Within HSE06+D3, Cs2O (space group P-3m1) is found to have a theoretical smallest valence-to-conduction band separation at the same k-point of 3.09 eV, a D<sub>calc</sub> of 5.02 g/cm3 and an energy above the convex hull of competing phases of -148 meV/atom. Measurements on Cs2O (R-3m) find a smallest direct gap of 2.2 eV (powder, 4.2 K, optical absorption) and a density of 4.65 g/cm³.
TlNbOBr4 (space group C2) was studied in r2SCAN+rVV10, where its V/N equals 27.0 Å³/atom.